First-principles data

HSE06 run on rutile-type CaBr2 finished: theoretical direct band gap = 5.664 eV
HSE06 run on ordered Ba0.5Sr0.5TiO3 (#38) finished: theoretical direct band gap = 3.674 eV; vs measured: Ba0.5Sr0.5TiO3 (alloy, Pm-3m): smallest direct gap = 3.96 eV (film, optical transmittance)
HSE06@PBE run on MgZn4CdO6 (#156), ε_biax = -0.8% in the (0001) plane finished: theoretical direct band gap = 1.871 eV
LDA run on GePb2O6 (#5) finished: theoretical direct band gap = 0.265 eV
HSE06@PBE run on MgZnO2 (R3m), -3% biaxial strain in the (0001) plane finished: theoretical direct band gap = 3.397 eV; vs measured: MgZnO2 (alloy, P63mc): band gap = 4.5 eV (film)
LDA run on Li2ClI (P3m1) finished: theoretical direct band gap = 3.675 eV
HSE03 run on α-GeTe (#160), ε_biax = -2% in the (0001) plane finished: theoretical direct band gap = 0.529 eV
PBE run on BaSc2HfO6 (#155) finished: theoretical direct band gap = 2.853 eV
PBE run on MgSn3Zn2O6 (P3m1) finished: theoretical direct band gap = 0.777 eV
PBEsol run on ZnBi2S4, sheet finished: theoretical direct band gap = 1.433 eV
r²SCAN0 run on SbScSe2Te (R3m), on the lattice of SbGaSe2Te finished: theoretical direct band gap = 1.049 eV
LDA run on Ba2ScGaO4F2 (#139) finished: theoretical direct band gap = 3.497 eV
GLLB-SC run on CdZn2S3 (Imm2), +1% biaxial strain in the (100) plane, other dimensions held finished: theoretical direct band gap = 2.730 eV
GW (G0W0@PBE) run on 2H-CuInO2 (P63/mmc), +3.6% biaxial strain in the (0001) plane finished: theoretical direct band gap = 1.469 eV
GW (G0W0@PBEsol) run on cubic PbTiO3 (Pm-3m), started as Pmmm finished: theoretical direct band gap = 3.106 eV
PBEsol run on rock-salt SrTe, ε_biax = -3.6% in the (111) plane finished: theoretical direct band gap = 2.070 eV; vs measured: unstrained SrTe (Fm-3m): smallest direct gap = 3.6 eV (optical spectroscopy)
rSCAN run on AlBN2 (#160) finished: theoretical direct band gap = 4.562 eV
GW (G0W0@PBE) run on MgO (P63/mmc) finished: theoretical direct band gap = 4.921 eV; vs measured: MgO (rock salt, Fm-3m): band gap = 7.7 eV
HSE06 run on Zn4S3O (P3m1), -1% biaxial strain in the (0001) plane finished: theoretical direct band gap = 1.923 eV
PBE0@PBE run on MgSnN2 (#166) finished: theoretical direct band gap = 3.885 eV; vs measured: MgSnN2 (alloy, Fm-3m): band gap = 2.3 eV
B3LYP run on GeSiO4 (Cmmm) finished: theoretical direct band gap = 5.379 eV
PBE run on Ba2TiSnO6 (#123) finished: theoretical direct band gap = 2.006 eV
PBE run on In3Ga2AlN6 (#156), -3% uniaxial deformation along [11-20] (remark: doubtful: the gap is so narrow that the bands may be crossed or inverted) finished: theoretical direct band gap = 0.104 eV
PBE0 run on In2PAs (P-4m2), +0.75% biaxial strain in the (001) plane finished: theoretical direct band gap = 1.506 eV
HSE06@PBE run on BiNbO4 (#115) finished: theoretical direct band gap = 2.259 eV; vs measured: BiNbO4 (P-1): band gap = 3.36 eV (powder, diffuse reflectance)
GW (G0W0@PBE) run on HfSiO4 (#65), strained +4.5% in shear between [010] and [100] finished: theoretical direct band gap = 3.883 eV
HSE06@PBE run on Ba2OTe (#166) finished: theoretical direct band gap = 2.368 eV; vs measured: Ba2OTe (P4/nmm): optical gap = 3.0 eV (approximate value)
PBE run on ordered Al0.5In0.5CuO2 (#164) finished: theoretical direct band gap = 1.218 eV
SCAN run on Pb2ScTaO6 (#123) finished: theoretical direct band gap = 2.464 eV
PBE0 run on Cu3Ga2AlO6 (#12) finished: theoretical direct band gap = 3.354 eV
HSEsol run on InGa3Al2As6 (#156) finished: theoretical direct band gap = 1.070 eV
HSE06 run on zircon-type ScAsO4 (#141) finished: theoretical direct band gap = 5.649 eV